Calculated properties

DFT-PBEsol gives Ag2CdSiS2Se2 [Fmm2] an energy of formation of -0.38 eV/atom.
rVV10 predicts that Hg4C4PN7 [P1] has an energy of formation of 0.39 eV/atom.
DFT-r2SCAN predicts that Ag2MnGeS4 [I-4] has an energy of formation of -0.55 eV/atom.
DFT-PBEsol gives Ga2B2AsP3 [Pm] an energy of formation of -0.18 eV/atom.
PET-OMat-S (machine-learned potential) gives Mo3Ni2 [C2/m] an energy of formation of 0.00 eV/atom.
BLYP gives Ti4TaIr3 [I4/mmm] (remark: doubtful: it includes the strain energy of another functional's geometry) an energy of formation of -0.72 eV/atom.
DFT-HSE06 gives Ni2CuSi [I4/mmm] (remark: doubtful: it includes the strain energy of another functional's geometry) an energy of formation of -0.34 eV/atom.
mBEEF predicts that CrAuSe4 [P2/m] has an energy of formation of -0.36 eV/atom.
DFT-PBEsol gives BaAu3Si [Pm-3m] an energy of formation of -0.47 eV/atom.
PET-MAD-S 1.6 (machine-learned potential) gives ordered ZnTe0.25Se0.75 [P-43m] an energy of formation of -0.79 eV/atom.
DFT-r2SCAN predicts that Sn5SSe4 [I4/mmm] has an energy of formation of -0.40 eV/atom.
DFT-HSE06 gives Ta2RuN [P-6m2] an energy of formation of -0.51 eV/atom.
DFT-HSE06 gives Ag2ZnGeS3Se [Cm] an energy of formation of -0.45 eV/atom.
When Ta2N (P-31m) is measured, the formation enthalpy is -270.7 kJ/mol, or -0.9352 eV/atom (298.15 K, combustion bomb calorimetry). DFT-PBEsol predicts that hexagonal ditantalum nitride [P-31m] has an energy of formation of -1.05 eV/atom.
MACE-MPA-0+D3(BJ) (machine-learned potential) gives La6IrO12 [R-3] an energy of formation of -3.13 eV/atom.
SCAN+rVV10 gives TaW5Mo2 [I4/mmm] an energy of formation of -0.06 eV/atom.
PET-OMat-S (machine-learned potential) gives In3Ga4P6As [R3m] an energy of formation of -0.30 eV/atom.
DFT-r2SCAN predicts that In3Ga3Sb4As2 [P3m1] has an energy of formation of -0.23 eV/atom.
r²SCAN+SOC gives WVC [P-3m1] an energy of formation of -0.35 eV/atom.
MACE-MPA-0 (machine-learned potential) gives antiperovskite La3AlN [Pm-3m] an energy of formation of -0.79 eV/atom.
DFT (LDA) gives CdCuO2 [I-42d] (remark: doubtful: it includes the strain energy of another functional's geometry) an energy of formation of -0.87 eV/atom.
r²SCAN-L gives TiTaHfAl5 [P4/mmm] an energy of formation of -0.38 eV/atom.
DFT-HSE06 predicts that AgAl3As2Se2 [P-4m2] has an energy of formation of -0.68 eV/atom.
DFT-r2SCAN predicts that TaRu2 [Cmmm] has an energy of formation of -0.27 eV/atom.
PET-MAD-S 1.6 (machine-learned potential) predicts that AgSbAsF12 [P1] (remark: doubtful: it includes the strain energy of another functional's geometry) has an energy of formation of -2.13 eV/atom.
DFT-r2SCAN predicts that K2BaS2 [I4/mmm] has an energy of formation of -1.41 eV/atom.
PET-OMat-S (machine-learned potential) gives Cu2SiSe3 [Cc] an energy of formation of -0.28 eV/atom.
vdW-DF-C09 gives Ca4ZnCd3Si4 [Imm2] (remark: doubtful: it includes the strain energy of another functional's geometry) an energy of formation of -0.44 eV/atom.
BEEF-vdW predicts that TiAuB [Cmcm] has an energy of formation of -0.63 eV/atom.
rVV10 gives ZrGaAl2 [I4/mmm] an energy of formation of -0.46 eV/atom.
DFT-r2SCAN gives P4Te3 [R-3m] (remark: doubtful: it relaxed to a cell whose proportions differ from the given one's by over 8%) an energy of formation of 0.29 eV/atom.
rVV10 predicts that Na2RuI6 [R-3] has an energy of formation of -0.91 eV/atom.